DFT results

formula; space group; method; remark; formation enthalpy [eV atom⁻¹]; experiment
strontium oxide (Sr5O4); I4/m; LDA; doubtful: it includes the strain energy of another functional's geometry; -2.7; -
Y-Sc-Au-Ag compound YScAuAg; P4mm; r²SCAN-L; doubtful: it includes the strain energy of another functional's geometry; -0.5; -
Cu2Pd4AuSn; Amm2; BLYP; doubtful: it includes the strain energy of another functional's geometry; -0.1; -
gallium aluminum nitride (Ga4Al3N7); Cm; r2SCAN; -; -1.1; -
Ba4Ag4ZnCoO4Se4; Cmmm; r2SCAN; -; -1.5; -
manganese iron germanide (MnFeGe); Pnma; r2SCAN; doubtful: it includes the strain energy of another functional's geometry; -0.2; -
Hf3Ir3Co3Al2In; Imm2; PBEsol; -; -0.7; -
Sn3SiSe6O2; C222; MACE-MPA-0 (machine-learned potential); -; -0.5; -
Y2Ag; P-62m; LDA; doubtful: it includes the strain energy of another functional's geometry; -0.1; -
magnesium carbide (Mg2C3); Pnnm; PBEsol; -; 0.2; formation enthalpy = 79.5 kJ/mol (quoted from the NIST-JANAF tables)
zirconium titanium cobalt silicide (ZrTi5Co4Si6); Amm2; MACE-MPA-0 (machine-learned potential); -; -0.8; -
Pd2Cu7Al2Sn; Imm2; BEEF-vdW; doubtful: it includes the strain energy of another functional's geometry; -0.2; -
InSnGaF6; P3; rVV10; -; -2.4; -
Ru-Pt compound RuPt5; P4/mmm; PET-OMAD-S (machine-learned potential); -; 0.0; -
AlGa3Se4TeS; Pm; PBEsol; -; -0.6; -
niobium telluride (NbTe2); P-6m2; rVV10; -; -0.4; -